HISS predicts that C₄H₈N₂S₂ (C2/c, #15) has an electron effective mass m* of 1.02 m₀. PBEsol predicts that Mg6TiO8 (Fm-3m) (+2% uniaxial strain along [001], other dimensions held) (remark: without LO-TO splitting) has a highest-frequency Γ mode without LO–TO splitting of 643 cm⁻¹. r2SCAN gives Ru₄FeAl₃ (P4/mmm, #123) an E_f of -0.56 eV/atom. r2SCAN predicts that Ag₂SiTe₃ (Cc, #9) has a direction-averaged hole mass m_h (harmonic mean) of 0.202 m₀. r2SCAN predicts that Sr₃HgSb₂O₉ (P3̄m1, #164) has a volume per atom of 14.1 Å³/atom. v2-sregTM predicts that ZrSnSe₂Te₂ (P3̄m1, #164) (+3% equibiaxial strain in (0001), other strain components zero) has a DOS near E_F (about ±0.2 eV) of 0.212 states/eV per atom. HSE06 predicts that RbCrS₂O₈ (P3̄, #147) (under +2.4% shear between [0001] and [11̄00]) (remark: doubtful) has a direction-averaged hole mass m_h (harmonic mean) of 5.589 m₀. HSE06 predicts that Nb3Ru4Ag (I4/mmm) has a calculated energy gap of 0.00 eV. PBEsol gives CoPtSi (P63/mmc) a DOS near E_F (about ±0.2 eV) of 0.584 states/eV per atom. rev-vdW-DF2 gives Cr₅Al (C2/m, #12) (remark: doubtful: it includes the strain energy of another functional's geometry) an E_f of -0.03 eV/atom. EV93 predicts that CO₂ (C2/c, #15) (P = 3 GPa) has a calculated smallest valence-to-conduction band gap at the same k-point of 7.489 eV. optPBE-vdW gives ScSeCl (Pmmn, #59) an E_f of -2.03 eV/atom. HSE06 predicts that Na₃ClI₂ (Imm2, #44) has a calculated density of 2.515 g/cm^3, an avg. NN distance r_NN of 2.829 angstrom, a unit-cell parameter a of 4.816 angstrom, a unit-cell parameter b of 14.67 angstrom, a cell parameter along the c axis of 6.695 angstrom and an average Na-site bond length (first coordination sphere) of 2.728 angstrom. LAK gives theta-Ni₂Si (P6₃/mmc, #194) a DOS near E_F (about ±0.2 eV) of 0.540 states/eV per atom. PBEsol gives Ti₄CoS₈ (C2/m, #12) a net spin moment of 0.06 μB/atom. r2SCAN predicts that ScFe₆Ge₄ (R3̄m, #166) (parallel magnetic moments) (remark: doubtful) has a volume per atom of 13.7 Å³/atom. HSE06 predicts that NaAu₃MnTe₄ (P4̄3m, #215) (remark: doubtful) has a DOS near E_F (about ±0.2 eV) of 0.350 states/eV per atom. r²SCAN+D3(BJ) predicts that PdN₂F₁₄ (I4/m, #87) (biaxially strained by +1.5% in the (001) plane) has a strain-induced change in total energy of -0.009 meV atom⁻¹ and a mean in-plane normal stress in the tension-positive convention of 0.319 GPa. PET-OMAD-S (machine-learned potential) predicts that Sr₃Sb₂O₈ (R3̄m, #166) (biaxially strained by -2% in the (0001) plane) has a volume per atom of 15.2 Å³/atom. r2SCAN gives K₂CrSiO₅ (Pmmn, #59) a calculated lowest unoccupied minus highest occupied band energy on the Brillouin-zone sampling grid (can exceed the band gap, 0 if smaller than 0.1 eV) of 0.59 eV. GLLB-SC predicts that Sn₂GeSeTe₂ (P3m1, #156) (biaxially strained by -1% in the (0001) plane) has a calculated smallest valence-to-conduction band gap at the same k-point of 0.628 eV. PET-OMat-S (machine-learned potential) gives WO₃ (P4̄2₁m, #113) (uniaxially strained by -1.6% along [001]) (remark: doubtful) a strain-induced change in total energy of 6.716 meV atom⁻¹ and an axial stress under uniaxial loading (tensile positive) of -8.833 GPa. HSE06 gives Cu₂In₂Te₃S (C2, #5) a calculated energy gap of 0.97 eV. WC gives tetragonal SrTiO₃ (biaxially strained by -2% in the (001) plane) a calculated energy gap of 2.11 eV. In the lab, unstrained SrTiO3 (perovskite, I4/mcm) shows a band gap of 3.26 eV (single crystal, 3 K, optical absorption). HSE06 predicts that LiCoN (Pmn2₁, #31) (+4.5% equibiaxial strain in (010), other strain components zero) has a DOS near E_F (about ±0.2 eV) of 0.319 states/eV per atom. PBEsol gives K2In2O2TeS (Pmm2) an E_f of -1.02 eV/atom. PBEsol predicts that NiHf (P31m, #157) has an E_f of -0.44 eV/atom. Measurements on NiHf (Cmcm) find a formation enthalpy of -96.7 kJ/mol (by direct synthesis calorimetry). PBEsol+SOC gives Tl₂MnSiTe₄ (I4̄2m, #121) a calculated energy gap of 0.34 eV. HSE06 gives ZnGa₂S₂TeSe (P1, #1) (uniaxially strained by +0.8% along [001]) a calculated smallest valence-to-conduction band gap at the same k-point of 2.511 eV, a median ħω of optical transitions of 6.313 eV, a strain-induced change in total energy of 0.348 meV atom⁻¹ and an axial stress under uniaxial loading (tensile positive) of 0.615 GPa. rMGGAC gives Zr₂Ir₂SnAl (P6̄m2, #187) (constrained to the Zr₂Ir₂GaAl lattice) a DOS near E_F (about ±0.2 eV) of 0.640 states/eV per atom. HSE03 gives Ge₄SeTe₃ (Pmc2₁, #26) (biaxially strained by -1.5% in the (001) plane) a calculated smallest valence-to-conduction band gap at the same k-point of 0.650 eV. r2SCAN predicts that Si₅Se₆ (C2/m, #12) has a DOS near E_F (about ±0.4 eV) of 0.325 states/eV per atom.